First-principles data

## beta-BaZn₂As₂, (101) surface plane, film 3.9 angstroms in thickness
AM05 results
VBM depth below vacuum: 3.73 eV

## Si₅C (No. 119), (100) surface plane, H-capped slab of thickness 3.6 Å
PBEsol results
VBM depth below vacuum: 4.30 eV

## ordered As₂S₁.₅Se₁.₅, neutral vacant selenium site (Va_Se) (site 3 of 3) in a sheet, 30-atom host supercell
PBE results
remark: doubtful
VBM depth below vacuum: 5.20 eV

## In₃PAsSb (No. 8), (010) surface plane, film 6.5 angstroms in thickness
PBEsol results
VBM depth below vacuum: 4.90 eV

## LaSi2NbO8 (I-4m2), (100) surface, 10.3 Å film
HSE06@PBE results
VBM depth below vacuum: 8.11 eV

## ScN (scandium nitride), (001) film, ≈11 Å thick, Sc → In substitution at the outermost Sc sites
PBEsol results
VBM depth below vacuum: 4.04 eV

## Ge₄H, sheet, chlorine replacing the outermost hydrogen
revPBE+D3(BJ) results
VBM depth below vacuum: 5.87 eV

## titanium dioxide(B) (No. 12), (001) surface plane, film 12.7 angstroms in thickness
PBE results
VBM depth below vacuum: 6.91 eV
observed: TiO2 (P42/mnm): ionisation energy 7.57 eV (single crystal, (001) face, UPS work function plus XPS valence-band edge)

## Ga₂CO (No. 160), (112̄0) surface plane, film 6.6 angstroms in thickness
PBEsol results
VBM depth below vacuum: 5.21 eV

## Ca₂SbCl (No. 156), (112̄0) surface plane, film 9.2 angstroms in thickness
HSE06@PBE results
VBM depth below vacuum: 4.37 eV

## TiSnSe₄ (No. 11), sheet, 2L
r2SCAN+rVV10 results
VBM depth below vacuum: 5.81 eV

## rutile HfO2 (P42/mnm), (100) surface, 4.8 Å film
PBEsol results
VBM depth below vacuum: 7.67 eV

## Sn4Se3S5 (Cm), sheet, 2 layers
LDA results
remark: doubtful
VBM depth below vacuum: 6.33 eV

## ordered Na₂S₀.₅Se₀.₅ (No. 123), (101) surface plane, film 15.3 angstroms in thickness
AM05 results
VBM depth below vacuum: 3.72 eV

## LiNbO2 (P63/mmc), (11-20) surface, 7.2 Å film
r2SCAN+D3(BJ)-ATM results
VBM depth below vacuum: 3.03 eV

## wolframite InTaO4 (P2/c), (001) surface, 5.2 Å film
optB88-vdW results
VBM depth below vacuum: 6.90 eV

## HfSnS₄ (No. 10), sheet, 2L
r2SCAN+rVV10 results
VBM depth below vacuum: 6.92 eV

## β-germanium nitride, (0001) surface plane, film 7.7 angstroms in thickness
r²SCAN results
VBM depth below vacuum: 6.22 eV

## PtSe₂ (platinum diselenide), sheet
PBE results
VBM depth below vacuum: 5.73 eV

## In₂AlP₂As (No. 44), (100) surface plane, film 8.3 angstroms in thickness
RPBE results
VBM depth below vacuum: 5.26 eV

## chalcopyrite magnesium silicon nitride (No. 122), (110) surface plane, film 6.5 angstroms in thickness
PBE results
VBM depth below vacuum: 5.21 eV

## Ge2SSe (P21/m), sheet, 4 layers
r²SCAN results
VBM depth below vacuum: 4.87 eV
observed: Ge2SSe (alloy, Pnma): ionisation energy 5.6 eV (XPS)

## ferroelectric LiTaO3 (R3c), (11-20) surface, 5.1 Å film
PBE results
VBM depth below vacuum: 6.32 eV

## Ta₂O₅ (tantala) (No. 65), (010) surface plane, film 19.5 angstroms in thickness
r²SCAN results
VBM depth below vacuum: 5.87 eV

## ZnCd2Hg3S3Te3 (Cm), (010) surface, 13.0 Å film
HSE06 results
VBM depth below vacuum: 5.79 eV

## ordered Sn₀.₇₅Si₀.₂₅S₂, neutral vacant sulfur site (Va_S) (site 3 of 3) in a sheet, 24-atom host supercell
HSE06@PBE results
remark: doubtful
VBM depth below vacuum: 6.12 eV

## ordered Sc₀.₅Ga₀.₅N (No. 156), (112̄0) surface plane, film 10.2 angstroms in thickness
PBE results
VBM depth below vacuum: 4.34 eV

## GaN (gallium nitride), (10-10) film, ≈8 Å thick, Ga → Al substitution at the outermost Ga sites
LDA results
VBM depth below vacuum: 5.71 eV

## HfZrO4 (P21), (001) surface, 5.2 Å film
PBE results
VBM depth below vacuum: 3.88 eV

## InGaP2 (P3m1), (11-20) surface, 4.0 Å film
r²SCAN results
VBM depth below vacuum: 5.87 eV

## BiSb₃Se₆, sheet
LDA results
VBM depth below vacuum: 5.54 eV

## ordered CdS₀.₆Se₀.₄ (No. 160), (112̄0) surface plane, film 4.3 angstroms in thickness
PBE+D3(BJ) results
VBM depth below vacuum: 5.82 eV